Computed values

At the vdW-DF2 level, Sb2STe2 in R-3m shows a mean atomic volume of 35 Å^3/atom.

At the SevenNet-l3i5 (machine-learned potential) level, TaMoCo8Al2 in P3m1 shows a mean atomic volume of 12 Å^3/atom.

At the GGA-PBEsol level, PtCu3 in Pm-3m (+1% (110) biaxial strain) shows a mean atomic volume of 12 Å^3/atom.

According to r2SCAN+D3(BJ), LuSeCl in Pmmn has a mean atomic volume of 27 Å^3/atom.

At the HSE level, CaGa2Sb in P4/mmm shows a mean atomic volume of 23 Å^3/atom.

At the SevenNet-0 (machine-learned potential) level, ZrTiGe2O8 in I-4 (+1.2% (001) biaxial strain) shows a mean atomic volume of 10 Å^3/atom.

According to r²SCAN, Ag3P11 in Cm (-1% biaxial strain in the (100) plane) has a mean atomic volume of 20 Å^3/atom. Experimentally, unstrained Ag3P11 (Cm) has a volume of 20.31 Å³/atom (diffraction).

At the rev-vdW-DF2 level, NbW3S3Se5 in P3m1 shows a mean atomic volume of 20 Å^3/atom.

At the GGA-PBEsol level, Y4In3GaO12 in P-1 shows a mean atomic volume of 12 Å^3/atom.

According to GGA-PBEsol, ZrTa5B6 in C2/m (+2% biaxial strain in the (001) plane) has a mean atomic volume of 13 Å^3/atom.

According to GGA-PBEsol, AuSbSe in C2/m has a mean atomic volume of 25 Å^3/atom.

According to r²SCAN, Cu4InSn2Sb in Pmm2 has a mean atomic volume of 18 Å^3/atom.

According to GGA-PBEsol, BiCuO2 in R-3m has a mean atomic volume of 17 Å^3/atom.

At the GGA-PBEsol level, ScCo2C in P6222 shows a mean atomic volume of 11 Å^3/atom.

According to SCAN+rVV10, carbon disulphide (CS2) in Pa-3 has a mean atomic volume of 25 Å^3/atom.

At the PET-OMAD-S (machine-learned potential) level, Zn4Ag4Bi3Sb in I4mm shows a mean atomic volume of 20 Å^3/atom.

According to PET-OMAD-S (machine-learned potential), low-temperature monoclinic barium bismuthate in P2_1/c has a mean atomic volume of 16 Å^3/atom. In the lab, it shows a volume of 16.36 Å³/atom (diffraction).

According to MACE-MPA-0 (machine-learned potential), Mn2V2Se3S3 in Pm has a mean atomic volume of 18 Å^3/atom.

At the HSE06+D3 level, C4Cl3CoO4Si in R3 shows a mean atomic volume of 20 Å^3/atom.

According to HSE06+D3, In3GaTeSe3 in R3m (-1.6% uniaxial strain along [11-20]) has a mean atomic volume of 30 Å^3/atom.

At the GGA-PBEsol level, zirconium monogermanide (ZrGe) in P6_3/mmc (initial structure: NiAs type) shows a mean atomic volume of 21 Å^3/atom.

At the r2SCAN+rVV10 level, Hf2CoCu3Al2 in P3m1 (+0.8% uniaxial deformation along [11-20]) shows a mean atomic volume of 15 Å^3/atom.

According to GGA-PBEsol, double perovskite La2FeCoO6 in R-3 has a mean atomic volume of 11 Å^3/atom.

According to r2SCAN+D3(BJ), C3H5N3O4 in Cc (P = 1.5 GPa) has a mean atomic volume of 9 Å^3/atom. In experiments on C3H5N3O4 (Cc) at ambient pressure, the volume is 9.47 Å³/atom (173 K, diffraction).